Simulation summary

Crystal  Symmetry  System  measured  Theory  Remark  Result
orthorhombic NiGe  -  uniaxial [001] strain of -0.5%  -  DFT (r2SCAN)  -  computed electronic band gap 0.00 eV
SnPd2Ag3  C2, No. 5  at a pressure of 5 GPa  -  DFT (PBEsol)  -  mean atomic volume 16.0 Å³/atom
ScHI2  R3m, No. 160  under +3% shear between [1-100] and [0001]  -  r2SCAN+D3(BJ)  -  harmonic mean of the directional hole effective masses 0.998 mₑ; energy relative to the unstrained structure 0.527 meV atom⁻¹; stress in shear 0.251 GPa
RbO3I  R3m  on the lattice of KO3I  unstrained RbO3I (R3m): optical gap 4.0 eV (at an unstated temperature)  hybrid DFT (HSE06)  -  computed electronic band gap 3.53 eV
SrLu2HfO6  R-3  -  -  hybrid DFT (HSE06)  -  enthalpy of formation -3.49 eV atom⁻¹
Cr2Mn4Al3  P-3m1  -  -  DFT-LDA  -  mean density of states in a window of roughly ±0.2 eV centred on EF 0.621 states/eV per atom
Sc3Co2Zn  P4/mmm  -  -  DFT (PBEsol)  -  elastic stiffness coefficient c13 79.94 GPa; elastic stiffness coefficient c33 156.6 GPa; elastic stiffness coefficient c44 54.80 GPa; Poisson's ratio from the Hill-averaged bulk and shear moduli 0.292; longitudinal wave velocity of the polycrystalline aggregate 5.563 km s⁻¹; aggregate shear-wave velocity VS 3.017 km s⁻¹
Ta2In4O11  P-1, No. 2  -  -  DFT (r2SCAN)  -  theoretical density 7.754 g/cc; ⟨dNN⟩ 2.019 Å; lattice constant a 6.160 Å; b lattice parameter 7.419 Å; cell parameter along the c axis 9.449 Å; mean radius of the first coordination shell around the indium site 2.268 Å
Co6Ti4ScMg  I4/mmm, No. 139  at a pressure of 10 GPa  -  DFT (PBEsol)  -  magnetic moment 0.00 μB/atom
Pd5Ni2Sb  I4/mmm  -  -  PET-OMat-S (machine-learned potential)  -  mean atomic volume 14.8 Å³/atom
BeAg2SiS4  C2  C2 order  -  ωB97X  doubtful: it includes the strain energy of another functional's geometry  total energy with respect to the I-4-ordered phase 93.56 meV atom⁻¹
AuPtCa2  Amm2, No. 38  uniaxial [100] strain of +2.4%  -  vdW-DF2  -  mean density of states in a window of roughly ±0.2 eV centred on EF 0.390 states/eV per atom; Fermi velocity averaged over the Fermi surface 6.394 10⁵ m/s; σ (uniaxial, tension positive) 1.036 GPa